DFT results

Within r2SCAN meta-GGA, Ba2TlSbO6 [Fm-3m] (-3% biaxial strain in the (001) plane) is found to have a mean atomic volume of 14 A^3/atom.

Measurements on K2UO4 (I4/mmm) find a volume of 17.62 Å³/atom (diffraction). Within GGA-PBEsol, potassium monouranate [Cmmm] is found to have a mean atomic volume of 21 A^3/atom.

Within HSE06+D3, C16H22Br6F2N2Si [P-1] is found to have a mean atomic volume of 12 A^3/atom.

Ga3Al5N7Sb [P3m1] was studied in r2SCAN meta-GGA, where its mean atomic volume equals 13 A^3/atom.